Calculated properties

| crystal | space group | case | theory | remark | cell volume per atom [Å³/atom] | experiment |
|---|---|---|---|---|---|---|
| tetragonal CCo2MgRh | P4/mmm, no. 123 | +2.25% biaxial strain in the (001) plane | PBEsol | - | 11.6 | - |
| C40 titanium disilicide | - | - | r2SCAN | - | 14.0 | TiSi2 (Fddd): volume 14.14 Å³/atom (diffraction) |
| triclinic Br4C4S3 | P-1, no. 2 | - | HSE06+D3 | - | 25.1 | - |
| orthorhombic CrHfTi | Imma, no. 74 | - | HSEsol | - | 16.1 | - |
| Na2TlNbO4 | I-42m | +2% biaxial strain in the (110) plane | HSE06 | - | 17.3 | - |
| Ca2CrP3 | P-1 | - | r2SCAN | - | 20.5 | - |
| orthorhombic bismuth selenide | - | -1.5% biaxial strain in the (001) plane | PBEsol | - | 26.9 | unstrained Bi2Se3 (Pnma): volume 28.11 Å³/atom (diffraction) |
| MnAu5Ag2 | I4/mmm | - | PBEsol | - | 16.5 | - |
| monoclinic Co2Fe3Mn2 | Cm, no. 8 | - | MACE-MPA-0 (machine-learned potential) | - | 11.3 | - |
| tetragonal MgPd2Y3 | P4/mmm, no. 123 | - | r2SCAN | - | 23.4 | - |
| trigonal Cd3Mg3S2Se4 | P3m1, no. 156 | - | PBEsol | - | 26.0 | - |
| tetragonal Mg2PbSn2Te5 | I4mm, no. 107 | - | PBEsol | - | 29.8 | - |
| orthorhombic CdO4Sn2Zn | Cmmm, no. 65 | - | SevenNet-0 (machine-learned potential) | - | 15.0 | - |
| trigonal C2Hf3NbSi2 | P-3m1, no. 164 | P-3m1 order with 17% unlike pairs | r2SCAN | - | 15.0 | - |
| monoclinic F3In2P3Sc2 | C2, no. 5 | -3% uniaxial strain along [010] | PBEsol | - | 19.9 | - |
| Ru2Pt2PdMn2Ni | C2/m | - | r2SCAN+rVV10 | doubtful | 13.7 | - |